Simulation summary

| formula | space group | system | theory | remark | result | measured |
|---|---|---|---|---|---|---|
| Ag2 Co1 S4 Sn1 | I-4, #82 | +1% biaxial strain in the (001) plane, other dimensions held | AK13 | - | maximum site-projected spin moment 2.436 μ_B | - |
| Br12 Os1 S2 | C2/m, #12 | at 0.5 GPa | rVV10 | - | maximum site-projected spin moment 1.206 μ_B | - |
| Ba2 H1 O3 V1 | Immm, #71 | - | hybrid DFT (HSE06) | - | maximum site-projected spin moment 1.548 μ_B | - |
| C10H24N2NiO6 | C2, #5 | - | rVV10 | - | maximum site-projected spin moment 1.604 μ_B | - |
| Cr1 Cs1 S7 Sb2 | C2, #5 | spins parallel | SCAN0 | - | maximum site-projected spin moment 2.979 μ_B | - |
| Cu1 O6 Se1 Sr2 | I4/m, #87 | - | DFT (PBEsol) | - | maximum site-projected spin moment 0.551 μ_B | - |
| Mn5 Se1 Te4 | I-4m2, #119 | spins alternating (100) planes | hybrid DFT (HSE06) | - | maximum site-projected spin moment 4.480 μ_B | - |
| Cl2 Fe1 H4 O2 | C2/m, #12 | -1.5% uniaxial strain along [001] | B3LYP | - | maximum site-projected spin moment 3.634 μ_B | - |
| Cr3 S8 Ta1 | R-3m, #166 | spins 120° order | hybrid DFT (HSE06) | - | maximum site-projected spin moment 2.796 μ_B | - |
| Ba1 Mn1 O4 Sr1 | I4mm, #107 | - | mBJ | - | maximum site-projected spin moment 2.498 μ_B | - |
| Ge1 Mn2 Se4 | I-42m, #121 | - | DFT-LDA | - | maximum site-projected spin moment 3.689 μ_B; E_MCA (positive: easy axis, negative: easy plane) -0.129 meV/atom; magneto-crystalline anisotropy energy (MAE) per volume (positive values favour an easy axis) -0.862 MJ/m³; orbital moment m_orb of the most strongly magnetic element 0.022 μ_B | - |
| Mn2 Mo1 Ni1 O6 | R3, #146 | at 4 GPa | hybrid DFT (HSE06) | doubtful | maximum site-projected spin moment 4.397 μ_B | - |
| Ba2 Mn1 S6 U1 | Fm-3m, #225 | +1% uniaxial strain along [110] | LDA+U | - | maximum site-projected spin moment 4.116 μ_B | - |
| F6 Sr1 V1 | R-3m, #166 | on the lattice of BaVF6 | DFT-LDA | - | maximum site-projected spin moment 0.926 μ_B | - |
| Mg1 Mn1 Mo2 O8 | P2, #3 | - | hybrid DFT (HSE06) | - | maximum site-projected spin moment 4.540 μ_B | - |
| Er1 K1 O2 | R-3m, #166 | +0.8% uniaxial strain along [0001] | DFT (r2SCAN) | - | maximum site-projected spin moment 2.922 μ_B | - |
| Mn2 Rh1 Se4 | C2/m, #12 | spins parallel | AM05 | - | maximum site-projected spin moment 3.275 μ_B | - |
| Y2NiSnO6 | P4/mmm | - | HSE03 | doubtful | maximum site-projected spin moment 1.693 μ_B | - |
| Cu1 Mn1 O2 | P-1, #2 | +2% biaxial strain in the (001) plane, other dimensions held | DFT (PBEsol) | - | maximum site-projected spin moment 3.520 μ_B; strain energy 5.870 meV/atom; avg. in-plane stress (+ = tension) 4.411 GPa | unstrained Cu1 Mn1 O2 (triclinic low-temperature crednerite (C-1 setting), P-1): ordered moment = 3.03 μB (for Mn, 4 K, neutron powder diffraction) |
| Co1 Ti1 | Pm-3m, #221 | -3.6% uniaxial strain along [111] | DFT (r2SCAN) | doubtful | maximum site-projected spin moment 1.364 μ_B | - |
| Cr1 F5 Mg1 | C2/c, #15 | on the lattice of MnCrF5 | HSEsol | - | maximum site-projected spin moment 2.864 μ_B | - |
| C5 Mn11 W6 | C2/m, #12 | - | DFT (PBE) | - | maximum site-projected spin moment 1.590 μ_B | - |
| F5 Ga1 Ni1 | Immm, #71 | - | PBEsol+U | - | maximum site-projected spin moment 1.819 μ_B | - |
| Mn3 Si4 | I4/mmm, #139 | spins alternating (100) planes | DFT (PBEsol) | doubtful | maximum site-projected spin moment 0.005 μ_B | - |